DFT results

compound & space group & case & method & remark & result & measured \\
\hline
(11-20)-oriented CoCu$_2$Ni$_3$ surface & P3m1, #156 & slab thickness = 7.4 Å & PBEsol & - & work function 4.50 eV & - \\
CaCu$_2$Ge$_2$Sc & P-3m1, #164 & neutral vacancy on the Sc sublattice, 24 atoms per supercell, pure elements as reference & HSE06 & doubtful: it includes the strain energy of another functional's geometry & defect formation enthalpy ΔH$_f$ 3.21 eV & - \\
IGZO (InGaZnO$_4$) & R3m, #160 & substitutional H on the Ga site, 1-in-4 replacement & PBEsol & - & substitutional energy 5.52 eV & - \\
PdTe2 & P-3m1 & Sb substituting for Pd, 1 in 9 & r2SCAN+rVV10 & doubtful & substitutional energy 1.23 eV & - \\
Ni9ZnSi2 & P4/mmm & neutral Ni-on-Si antisite, 48-atom cell, from the pure elements & PBEsol & - & defect formation enthalpy ΔH$_f$ 2.43 eV & - \\
Cr$_2$NbW$_2$ & Cm, #8 & - & MACE-MPA-0 (machine-learned potential) & - & highest phonon frequency at q = 0 for the cell used in the calculation 274.9 cm^-1; enthalpy of mixing ΔH$_{mix}$ from the C2/m end members Cr$_3$W$_2$ and Nb$_3$W$_2$ 25.84 meV per atom & - \\
InAl2BN4 & P-42m & neutral N vacancy, 32-atom cell & PBEsol & doubtful & total spin moment m$_s$ of the cell 0.167 μB; largest single-site spin moment (m$_{max}$) 0.009 μB & - \\
scandium niobate (ScNbO$_4$) & Pnc2, #30 & substitutional Ge on the Nb site, 1-in-8 replacement & B3LYP & - & calculated largest energy gap near the Fermi level 4.147 eV; calculated E$_{gap}$ (HOMO-LUMO) 0.705 eV; total spin moment m$_s$ of the cell 1 μB; largest single-site spin moment (m$_{max}$) 0.321 μB & ScNbO4 (P2/c): optical gap = 4.8 eV (from a fit with excitons, not a Tauc plot, at room temperature, by diffuse reflectance, on a powder) \\
GeLa$_2$MgO$_6$ & R-3, #148 & substitutional K on the La site, 1-in-6 replacement & rev-vdW-DF2 & doubtful: it includes the strain energy of another functional's geometry & substitutional energy 8.28 eV & - \\
Pd2AuCu4 & Cmcm & - & SevenNet-0 (machine-learned potential) & doubtful: it relaxed to a cell whose proportions differ from the given one's by over 8% & bulk modulus B 144 GPa & - \\
MgHf3N4 & Pm-3m & neutral N vacancy (next to 4 Hf and 2 Mg), 32-atom cell & PBEsol & - & mean density of states in a window of roughly ±0.4 eV centred on E$_F$ 0.190 states/eV per atom & - \\
(110)-oriented Br$_6$K$_2$V surface & C2/m, #12 & slab thickness = 11.7 Å & r2SCAN & - & ionisation energy 6.29 eV & - \\